- YTlB2O6 [R-3]: HSE06 hybrid DFT lattice parameter a 4.963 Å, length of lattice vector c 16.38 Å, volumetric mass density 5.856 g/cm³, ⟨d_NN⟩ 1.554 Å
- InGa3S4 [R3m]: r2SCAN+D3(BJ) lattice parameter a 3.651 Å, length of lattice vector c 47.11 Å, volumetric mass density 4.143 g/cm³, ⟨d_NN⟩ 2.380 Å, shortest bond length from Ga to its first coordination sphere 2.346 Å, longest center-to-vertex distance in the Ga coordination polyhedron 2.613 Å
- Sn3Si2GeN8 [Cm]: r2SCAN meta-GGA lattice parameter a 10.37 Å, cell parameter along the b axis 6.059 Å, length of lattice vector c 5.990 Å, volumetric mass density 6.447 g/cm³, ⟨d_NN⟩ 1.912 Å, β (conventional cell) 125.2 degrees
- Mo2IrNiSi2 [F-43m], at 4 GPa: r2SCAN meta-GGA lattice parameter a 11.32 Å, volumetric mass density 9.133 g/cm³, ⟨d_NN⟩ 2.394 Å, shortest bond length from Ir to its first coordination sphere 2.440 Å, longest center-to-vertex distance in the Ir coordination polyhedron 2.553 Å, ΔV/V -1.765 %
- Au3Cd [I4/mmm], +1% uniaxial strain along [110]: r2SCAN meta-GGA lattice parameter a 4.180 Å, length of lattice vector c 8.303 Å, volumetric mass density 16.10 g/cm³, ⟨d_NN⟩ 2.939 Å, shortest bond length from Cd to its first coordination sphere 2.939 Å, longest center-to-vertex distance in the Cd coordination polyhedron 2.973 Å
- BGa3Al3Sb7 [R3m]: r2SCAN meta-GGA lattice parameter a 4.271 Å, length of lattice vector c 73.59 Å, volumetric mass density 4.941 g/cm³, ⟨d_NN⟩ 2.583 Å
- Na4HgP2 [R-3m], +1.5% uniaxial strain along [0001]: DFT (PBEsol) lattice parameter a 4.957 Å, length of lattice vector c 25.77 Å, volumetric mass density 3.219 g/cm³, ⟨d_NN⟩ 2.702 Å, shortest bond length from Hg to its first coordination sphere 2.395 Å, longest center-to-vertex distance in the Hg coordination polyhedron 2.395 Å; vs measured: unstrained Na4HgP2 (R-3m): a = 5.008, c = 25.447 Å (diffraction)
- Pb2CdSnTe4 [R3m]: HSE06 hybrid DFT lattice parameter a 4.508 Å, length of lattice vector c 43.87 Å, volumetric mass density 7.459 g/cm³, ⟨d_NN⟩ 3.148 Å, shortest bond length from Sn to its first coordination sphere 3.157 Å, longest center-to-vertex distance in the Sn coordination polyhedron 3.184 Å
- C6Cl4S4 [P21/c]: r2SCAN+D3(BJ) lattice parameter a 9.122 Å, cell parameter along the b axis 3.815 Å, length of lattice vector c 16.16 Å, volumetric mass density 2.038 g/cm³, ⟨d_NN⟩ 1.561 Å, β (conventional cell) 97.76 degrees
- Y3Ni4Ge4 [Immm]: r2SCAN meta-GGA lattice parameter a 4.071 Å, cell parameter along the b axis 6.685 Å, length of lattice vector c 13.46 Å, volumetric mass density 7.178 g/cm³, ⟨d_NN⟩ 2.596 Å
- C10H10O4Te2 [P-1], at 0.5 GPa: HSE06+D3 lattice parameter a 5.555 Å, cell parameter along the b axis 6.696 Å, length of lattice vector c 8.340 Å, volumetric mass density 2.587 g/cm³, ⟨d_NN⟩ 1.198 Å, shortest bond length from Te to its first coordination sphere 2.099 Å
- NiPd2Fe [P4/mmm], +1% biaxial strain in the (001) plane: DFT (PBEsol) lattice parameter a 3.812 Å, length of lattice vector c 3.584 Å, volumetric mass density 10.44 g/cm³, ⟨d_NN⟩ 2.616 Å, shortest bond length from Fe to its first coordination sphere 2.616 Å, longest center-to-vertex distance in the Fe coordination polyhedron 2.696 Å
- MnCoBi3 [Cmmm]: DFT (PBEsol) lattice parameter a 8.799 Å, cell parameter along the b axis 13.32 Å, length of lattice vector c 3.897 Å, volumetric mass density 10.77 g/cm³, ⟨d_NN⟩ 2.661 Å, shortest bond length from Co to its first coordination sphere 2.573 Å
- Co2BiSbO6 [R-3], no spin: r2SCAN meta-GGA lattice parameter a 5.147 Å, length of lattice vector c 17.36 Å, volumetric mass density 6.811 g/cm³, ⟨d_NN⟩ 2.030 Å
- RbNiO6I [P312], at 6 GPa: HSE06 hybrid DFT (remark: doubtful: two programs disagree under PBEsol) lattice parameter a 4.873 Å
- Pb5SnSe4Te2 [Pm]: DFT (PBEsol) lattice parameter a 7.208 Å, cell parameter along the b axis 3.953 Å, length of lattice vector c 12.53 Å, volumetric mass density 8.025 g/cm³, ⟨d_NN⟩ 3.062 Å, β (conventional cell) 90.06 degrees